Simulation summary

compound & space group & case & theory & remark & volume per atom [Å3/atom] & experiment \\
\hline
trigonal YAl2Si2 & P-3m1, No. 164 & at 8 GPa & optB88-vdW & - & 19 & YAl2Si2 (P-3m1) at ambient pressure: volume 20.06 Å³/atom (diffraction) \\
Al & Fm-3m & - & r2SCAN+D4 & - & 16 & volume 16.60 Å³/atom (diffraction) \\
Ti2TaCo3 & Cm & -1.6% uniaxial strain along [001] & PBEsol & - & 13 & - \\
tetragonal KCdSb & P4/nmm, No. 129 & -1% biaxial strain in the (001) plane & PBEsol & - & 31 & - \\
monoclinic ZrTi3O8 & P2/m, No. 10 & - & PBE & - & 11 & - \\
CsCl-type HfRu & - & - & PBE & - & 17 & volume 16.77 Å³/atom (diffraction) \\
Cd2HgS3 & P3m1 & +1% biaxial strain in the (0001) plane & PET-OMAD-S (machine-learned potential) & - & 25 & - \\
tetradymite-type Sb2SeTe2 & - & - & PBE+D3(BJ) & - & 30 & volume 30.32 Å³/atom (302 K, diffraction) \\
TaAl & Cmmm & - & PET-OMat-S (machine-learned potential) & doubtful: it relaxed to a cell whose proportions differ from the given one's by over 8% & 17 & - \\
cubic Pb2AuTaO6 & Fm-3m, No. 225 & - & PET-MAD-S 1.6 (machine-learned potential) & - & 14 & - \\
tetragonal Ga2AlNSb2 & I-4m2, No. 119 & - & PET-MAD-S 1.6 (machine-learned potential) & - & 22 & - \\
4H-Ge & P63/mmc, No. 194 & +1% biaxial strain in the (0001) plane & PET-OMAD-S (machine-learned potential) & - & 23 & unstrained Ge (Fd-3m): volume 22.64 Å³/atom (298 K, diffraction) \\
cubic Na3Hg & Fm-3m, No. 225 & at 1.5 GPa & PET-OMat-S (machine-learned potential) & - & 27 & - \\
Mn3Ni2Si & Fd-3m & - & PBEsol & - & 12 & - \\
tetragonal Ba2ZrRuO6 & P4/mmm, No. 123 & - & PBE & - & 14 & - \\
MnP-type NiSi & - & -0.8% biaxial strain in the (001) plane & LDA & - & 11 & unstrained NiSi (Pnma): volume 12.09 Å³/atom (diffraction) \\
cubic BiSn & Fm-3m, No. 225 & -1% uniaxial strain along [110] & PET-OMAD-S (machine-learned potential) & - & 31 & - \\
monoclinic Ni2Cu3 & C2/m, No. 12 & -1% uniaxial strain along [100] & EAM (force field) & - & 12 & - \\
ZrSiO4 & I41/amd & - & PET-OMAD-S (machine-learned potential) & - & 11 & volume 10.93 Å³/atom (diffraction) \\
Sn2SeTe3 & Pm & - & PET-MAD-S 1.6 (machine-learned potential) & - & 33 & - \\
monoclinic SnSi2O6 & C2, No. 5 & - & rigid-ion Morse (force field) & - & 15 & - \\
tetragonal Na2TaBiO6 & P4/mmm, No. 123 & +1% uniaxial strain along [100] & PBEsol & - & 14 & - \\
monoclinic MgV2O6 & C2/m, No. 12 & - & PBEsol & - & 13 & volume 11.28 Å³/atom (diffraction) \\
tetragonal CsPbBr2Cl & P4/mmm, No. 123 & - & WC & - & 39 & - \\
Nb2WMoS8 & Pmm2 & +3% biaxial strain in the (010) plane & rev-vdW-DF2 & - & 19 & - \\
orthorhombic TiNiGe & Pnma, No. 62 & - & r2SCAN & - & 14 & - \\
trigonal GaAl2N3 & P3m1, No. 156 & - & LDA & - & 11 & - \\
CdHgTe2 & Cm & Cm order with 56% unlike pairs & Stillinger-Weber (force field) & - & 34 & - \\
TiWMo2Si8 & I-4m2 & - & PET-OMAD-S (machine-learned potential) & - & 13 & - \\
InGa3Al2P2As4 & P1 & - & r2SCAN & - & 23 & - \\
monoclinic Zr3TiO6Se2 & Pm, No. 6 & - & PBE & - & 15 & - \\
columbite TiO2 & - & +1.6% uniaxial strain along [001] & GFN1-xTB (tight binding) & - & 9 & unstrained TiO2 (P42/mnm): volume 10.41 Å³/atom (diffraction) \\